{"compound": "MgCu2-type BaPt2", "method": "r2SCAN+rVV10", "volume [Å³/atom]": 21}
{"compound": "CsCuC2", "space_group": "P4/mmm", "method": "HISS+SOC", "volume [Å³/atom]": 28}
{"compound": "In2Pb", "space_group": "C2/m", "method": "SG4", "volume [Å³/atom]": 27}
{"compound": "ordered Sn0.5Ge0.5Se0.5Te0.5", "space_group": "R3m", "system": "at 1.5 GPa", "method": "PET-OMat-S (machine-learned potential)", "volume [Å³/atom]": 27}
{"compound": "ordered GeS0.5Te1.5", "space_group": "Cm", "method": "HSE06+D3(BJ)", "volume [Å³/atom]": 31}
{"compound": "ordered Mg0.5Hg0.5Te", "space_group": "I-42d", "system": "at 1 GPa", "method": "PET-OMAD-S (machine-learned potential)", "volume [Å³/atom]": 33}
{"compound": "In3Ga2Al2As7", "space_group": "I-4m2", "method": "DFT-LDA", "volume [Å³/atom]": 24}
{"compound": "MgScPt2Ga2", "space_group": "P-3m1", "method": "PET-MAD-S 1.6 (machine-learned potential)", "volume [Å³/atom]": 17}
{"compound": "aluminium monotelluride", "space_group": "C2/m", "method": "r2SCAN+D3(BJ)-ATM", "volume [Å³/atom]": 32}
{"compound": "AgHg2InSe4", "space_group": "I-42m", "system": "-3% biaxial strain in the (001) plane", "method": "HSE06 hybrid DFT", "volume [Å³/atom]": 28}
{"compound": "Cs2AgTaSe4", "space_group": "Fddd", "system": "+1% uniaxial strain along [010]", "method": "PET-MAD-S 1.6 (machine-learned potential)", "volume [Å³/atom]": 36}
{"compound": "NbTi5C6", "space_group": "P-3m1", "method": "r2SCAN meta-GGA", "volume [Å³/atom]": 10}
{"compound": "ordered Ba0.25Sr0.75O", "space_group": "Pm-3m", "system": "+1% biaxial strain in the (001) plane", "method": "LDA+SOC", "volume [Å³/atom]": 18}
{"compound": "CuIn4P4Se", "space_group": "R3m", "method": "r2SCAN meta-GGA", "volume [Å³/atom]": 25}
{"compound": "Al4NP2As", "space_group": "Pmm2", "system": "-0.5% uniaxial strain along [001]", "method": "PET-MAD-S 1.6 (machine-learned potential)", "volume [Å³/atom]": 18}
{"compound": "ordered Cs0.5Na0.5ZnSb", "space_group": "P-3m1", "method": "vdW-DF3-opt2", "volume [Å³/atom]": 30}
{"compound": "Pd3Al", "space_group": "Pm-3m", "method": "r2SCAN meta-GGA", "volume [Å³/atom]": 15}
{"compound": "La2InFeO6", "space_group": "R-3", "method": "r2SCAN meta-GGA", "remark": "not the ground state", "volume [Å³/atom]": 13}
{"compound": "Sr2Cr3As2O2", "space_group": "I-4m2", "system": "at 4 GPa", "method": "HSE06 hybrid DFT", "volume [Å³/atom]": 16}
{"compound": "IrPdO4", "space_group": "Cmmm", "method": "MACE-MPA-0 (machine-learned potential)", "volume [Å³/atom]": 11}
{"compound": "caesium cyanide", "space_group": "Pmmn", "method": "DFT (PBEsol)", "volume [Å³/atom]": 30}
{"compound": "WSnO4", "space_group": "P213", "experiment": "WSnO4 (Pnna): volume 13.65 Å³/atom (diffraction)", "method": "r2SCAN meta-GGA", "volume [Å³/atom]": 17}
{"compound": "K4ZnSb2", "space_group": "R-3m", "system": "-2% biaxial strain in the (10-10) plane", "method": "DFT (PBEsol)", "volume [Å³/atom]": 40}
{"compound": "ordered MoSSe0.5Te0.5", "space_group": "Cm", "system": "+2% biaxial strain in the (100) plane", "method": "r2SCAN+D3(BJ)", "volume [Å³/atom]": 21}